DFT results

formula & symmetry & case & functional & remark & result & experimental value \\
\hline
Hf1 O8 Sn2 Zr1 & I-4, tetragonal & keeping the ZrSn2GeO8 lattice & DFT-PBE & - & calculated bandgap 3.2 eV & - \\
Ge1 Hf1 O7 Y2 & Cm, monoclinic & -0.8% uniaxial deformation along [010] & DFT-PBEsol & - & calculated smallest direct gap 4.364 eV & - \\
TiSn3S3Se5 & P3m1 & - & rev-vdW-DF2 & - & E_form -0.6 eV/atom & - \\
Sn3Ge4Si5 & P3m1 & - & GFN1-xTB (tight binding) & without LO-TO splitting & highest phonon wavenumber at q = 0 (without LO–TO splitting) 386 cm^-1 & - \\
Bi1 Sb1 Se1 Te2 & - & nanosheet, +0.8% in-plane uniaxial strain perpendicular to the shortest lattice vector & DFT-PBE & doubtful: the k-points may have missed a band edge, or a crossing of bands & harmonic average of the effective mass of holes over crystal directions 1.042 m₀ & - \\
trimolybdenum silicide & Pm-3n, cubic & keeping the Cr3Si lattice & DFT-PBE & - & average nearest-neighbor distance 2.322 Å; mean bond length between the Mo site and its 14 nearest neighbours 2.621 Å & - \\
scandium aluminate & R32, rhombohedral & biaxially strained by +1.5% in the (10-10) plane & PET-OMAD-S (machine-learned potential) & - & average volume per atom 10 A^3/atom & unstrained ScAlO3 (Pnma): volume = 9.30 Å³/atom (283 K, diffraction) \\
Al2 Hf1 O6 Sr1 & R32, rhombohedral & - & SevenNet-0 (machine-learned potential) & without LO-TO splitting & highest phonon wavenumber at q = 0 (without LO–TO splitting) 788 cm^-1 & - \\
ordered SnS0.2Se0.8 & Immm, orthorhombic & - & PET-MAD-S 1.6 (machine-learned potential) & - & frequency of the lowest Γ-point optical mode (negative values denote imaginary frequencies) -105.6 cm^-1 & - \\
Al1 Ga1 In1 P3 & P3m1, trigonal & (0001) plane strained biaxially by +3%, remaining dimensions unchanged & DFT-PBEsol & - & calculated bandgap 0.8 eV & - \\
ordered Si0.5Sn0.5 & Pm-3m, cubic & - & MACE-MPA-0 (machine-learned potential) & - & average volume per atom 21 A^3/atom & - \\
ordered HgSe0.8Te0.2 & I-4m2, tetragonal & - & PBEsol+D3(BJ) & - & average volume per atom 29 A^3/atom & - \\
Ge2 Sb2 Se1 Te4 & Cm, monoclinic & biaxially strained by -4.5% in the (010) plane & DFT-PBEsol & - & mean in-plane normal stress in the tension-positive convention -5.250 GPa & - \\
Se4 Ta1 Ti1 & P-6m2, hexagonal & - & PBE+D3(BJ) & without LO-TO splitting & highest phonon wavenumber at q = 0 (without LO–TO splitting) 312 cm^-1 & - \\
Ni2Cu3 & I4/mmm & - & MEAM (force field) & - & average volume per atom 11 A^3/atom & - \\
MgZnSe2 & R3m & - & DFT-PBEsol & - & E_form -0.9 eV/atom & - \\